Calculated properties

1. tetragonal PbSnSeTe (space group P4/mmm): DFT-PBE average volume per atom 31.9 Å3/atom
2. cubic double perovskite TaAlSr$_{2}$O$_{6}$: revTPSS average volume per atom 11.9 Å3/atom
3. monoclinic BAl$_{3}$N$_{4}$ (space group Cm): DFT-r2SCAN average volume per atom 9.3 Å3/atom
4. trigonal AgPtRu$_{2}$ (space group P3m1), at 12 GPa: DFT-PBEsol average volume per atom 13.9 Å3/atom
5. hexagonal AlInN$_{2}$ (space group P-6m2): DFT-PBEsol average volume per atom 12.6 Å3/atom
6. orthorhombic TiZrSr$_{2}$O$_{6}$ (space group Pmm2): MACE-MPA-0 (machine-learned potential) average volume per atom 13.8 Å3/atom
7. trigonal Ta$_{2}$Ni$_{4}$O$_{9}$ (space group P-3c1): PBE+U average volume per atom 10.9 Å3/atom
8. rhombohedral AlGaNSb (space group R3m): PET-OMat-S (machine-learned potential) average volume per atom 18.4 Å3/atom
9. rhombohedral ZnMg$_{6}$O$_{7}$ (space group R-3m), +1.2% biaxial strain in the (0001) plane: rigid-ion Morse (force field) average volume per atom 9.6 Å3/atom
10. tetragonal ZrAl$_{2}$BaO$_{6}$ (space group P4/mmm): DFT-PBEsol average volume per atom 10.5 Å3/atom
11. NiCo2Si2 (space group P3m1): DFT-PBE average volume per atom 12.0 Å3/atom
12. ZrO2 (space group P42/nmc), -0.5% uniaxial strain along [110]: PET-OMat-S (machine-learned potential) average volume per atom 11.5 Å3/atom [lab value: unstrained ZrO2 (P42/nmc): volume 11.13 Å³/atom (diffraction)]
13. cubic GdB$_{6}$ (space group Pm-3m): DFT-PBE average volume per atom 9.9 Å3/atom [lab value: volume 9.93 Å³/atom (diffraction)]
14. orthorhombic TaZrSiGe (space group Pmm2), at 8 GPa: DFT-PBE average volume per atom 16.6 Å3/atom
15. tetragonal Sr$_{6}$CN$_{2}$Se (space group P4/mmm): SevenNet-0 (machine-learned potential) average volume per atom 26.0 Å3/atom
16. monoclinic Ni$_{3}$PtGeSi$_{3}$ (space group Pm), +3% uniaxial strain along [100]: PET-OMAD-S (machine-learned potential) average volume per atom 13.0 Å3/atom